Calculated properties

At the PET-OMat-S (machine-learned potential) level, MnCoFe2 [P4/mmm] (1 + 1 superlattice) shows a formation energy per atom of 0.04 eV atom⁻¹.
According to DFT-PBEsol, TaNbCr3Co [P2/c] ((2,2) superlattice) has a ρ_calc of 10.31 g/cc, a mean nearest-neighbour distance of 2.509 Å, a cell length a of 4.904 Å, a lattice parameter b of 9.445 Å, a c-axis lattice parameter of 8.185 Å and an interaxial angle β in the conventional cell of 123.8 °.
At the DFT-HSE06 level, Mg2LiY [P4/mmm] ((1,1) superlattice) shows a calculated band-gap energy of 0.00 eV.
According to DFT-r2SCAN, RhPt2 [I4/mmm] has a mean atomic volume of 14.8 Å^3/atom.
At the PBE0-1/3 level, LaCmBr3Cl3 [P-6] (1 + 1 superlattice) shows a calculated band-gap energy of 6.29 eV.
According to DFT-r2SCAN, a sheet of Ni2AsSe2 (two layers, parallel, Se over As) has an electronic density of states near the Fermi level (within about 0.2 eV) of 0.469 states/eV per atom.
At the DFT-HSE06 level, ZrCd6 [Fm-3m] shows a formation energy per atom of 0.00 eV atom⁻¹.
At the DFT-r2SCAN level, a two-dimensional structure of Mn2Ga2Se5 (180°-twisted bilayer with Se directly above non-interfacial Se) (remark: doubtful) shows a near-EF spin polarization of 76.72 %.
At the PET-OMat-S (machine-learned potential) level, HfTiNi3CuGa2 [P3m1] ((2,2) superlattice) shows a formation energy per atom of -0.48 eV atom⁻¹.
According to SevenNet-0+D3(BJ) (machine-learned potential), Sr2Ag2Bi2Se3S3 [Pm] ((1,1) superlattice) has a K0 of 40 GPa.
According to mBEEF, In2H2SeS [P-1] ((2,2) superlattice) (remark: doubtful: it includes the strain energy of another functional's geometry) has a formation energy per atom of -0.41 eV atom⁻¹.
According to rev-vdW-DF2, a sheet of SnGeTe2 has a formation energy per atom of -0.04 eV atom⁻¹.
According to DFT-HSE06, post-perovskite CaSnO3 has a formation energy per atom of -2.26 eV atom⁻¹.
According to DFT-HSE06, B2SbP [Pmc21] has an electron effective mass of 0.27 mₑ.
At the DFT-r2SCAN level, Ni6SnSb [P-3m1] ((2,2) superlattice) shows an electronic density of states near the Fermi level (within about 0.4 eV) of 0.745 states/eV per atom.
According to DFT-HSE06, PdCuTe2Se2 [P2] ((2,2) superlattice) has a mean atomic volume of 21.8 Å^3/atom.
At the DFT-PBEsol level, Fe3CoIn4 [P4/mmm] (remark: doubtful) shows a ρ_calc of 9.373 g/cc, a mean nearest-neighbour distance of 2.693 Å, a cell length a of 3.076 Å, a c-axis lattice parameter of 12.84 Å and a mean interatomic distance between indium and its 8 nearest neighbouring atoms of 2.703 Å.
According to DFT-PBEsol, InSn [P-3m1] ((4,4) superlattice) has an electronic density of states near the Fermi level (within about 0.4 eV) of 0.522 states/eV per atom.
At the DFT-PBEsol level, Fe2CoNi2Ir7 [Cmmm] (1 + 1 superlattice) shows a calculated band-gap energy of 0.00 eV.
According to DFT-HSE06, CsGdSeS [P2/m] ((1,1) superlattice) has a calculated band-gap energy of 2.44 eV.
At the r2SCAN+SOC level, Cu4SnGeS2Te4 [Pmm2] ((1,1) superlattice) shows an electronic density of states near the Fermi level (within about 0.4 eV) of 0.262 states/eV per atom.
At the LAK level, PtNiGe [P4/nmm] shows a calculated band-gap energy of 0.00 eV.
At the DFT-PBEsol level, Mg2YSi2 [I4/mmm] shows an electronic density of states near the Fermi level (within about 0.4 eV) of 0.408 states/eV per atom.
At the DFT-HSE06 level, 4H-SiC shows a mean atomic volume of 10.3 Å^3/atom. In the lab, SiC (51-layer polytype, R3m) shows a volume of 10.34 Å³/atom (diffraction).